Calculations on Lu2NBi (space group P4/nmm) with r2SCAN yield a V/N of 21.9 Å^3/atom.
With r2SCAN, we obtain for Ba4Mg3ZnGe4 (space group Imm2) a V/N of 30.1 Å^3/atom.
Calculations on Zn6SnO8 (space group Fm-3m) with AM05 yield a V/N of 10.7 Å^3/atom.
With r2SCAN-L, we obtain for Rb2AlGaSe3S (space group P1) a V/N of 30.8 Å^3/atom.
With r2SCAN, we obtain for Ag4AlGa3Te8 (space group Cm) a V/N of 31.0 Å^3/atom.
Calculations on NaCl-type SnAs with r2SCAN yield a V/N of 23.8 Å^3/atom.
With r2SCAN, we obtain for MgCd4Se5 (space group I-4) a V/N of 28.3 Å^3/atom.
With r2SCAN+D3(BJ), we obtain for HfTiSnSe6 (space group Cm) a V/N of 24.7 Å^3/atom.
Calculations on Ag2SnTiS4 (space group Pmn21) with r2SCAN+D3(BJ) yield a V/N of 23.2 Å^3/atom.
With PBEsol, we obtain for Sr2Cu2GeSi (space group P4mm) a V/N of 21.3 Å^3/atom.
With r2SCAN, we obtain for Ir4Al3Sn3 (space group P2/m) a V/N of 17.5 Å^3/atom.
Calculations on Cu2ZnAlTe4 (space group Fmm2) with PBEsol yield a V/N of 26.5 Å^3/atom.
With r2SCAN, we obtain for Ag6P2TeS7 (space group Pm) a V/N of 22.2 Å^3/atom.
Calculations on MgGeN2 (space group P21/c) with HSE06 yield a V/N of 12.3 Å^3/atom.
Calculations on Ag2SiS3 (space group Cmc21) with LDA yield a V/N of 19.9 Å^3/atom.
Calculations on Ca3Sn (space group P63/m) with r2SCAN+D3(BJ) yield a V/N of 30.7 Å^3/atom.
With PBEsol, we obtain for Ni3CuAl2 (space group P4/mmm) a V/N of 11.4 Å^3/atom.
Calculations on MgZnGaPN4 (space group Pc) with PBEsol yield a V/N of 10.8 Å^3/atom.
With r2SCAN, we obtain for K2HfHF5 (space group Amm2) a V/N of 13.2 Å^3/atom.
With PET-OMat-S (machine-learned potential), we obtain for Ba3Ga2 (space group C2/c) a V/N of 37.7 Å^3/atom.
Calculations on W3S5Te (space group Cm) with GFN1-xTB (tight binding) (remark: doubtful: it relaxed to a cell whose proportions differ from the given one's by over 8%) yield a V/N of 17.5 Å^3/atom.
With BEEF-vdW, we obtain for Cd4OSe3 (space group Pmn21) a V/N of 26.7 Å^3/atom.
With PBEsol, we obtain for PdPtCuAl (space group Fmmm) a V/N of 13.5 Å^3/atom.
With PET-OMAD-S+D3(BJ) (machine-learned potential), we obtain for SrSb2O6 (space group C2/m) a V/N of 14.7 Å^3/atom. Experimentally, SrSb2O6 (P-31m) has a volume of 14.35 Å³/atom (294 K, diffraction).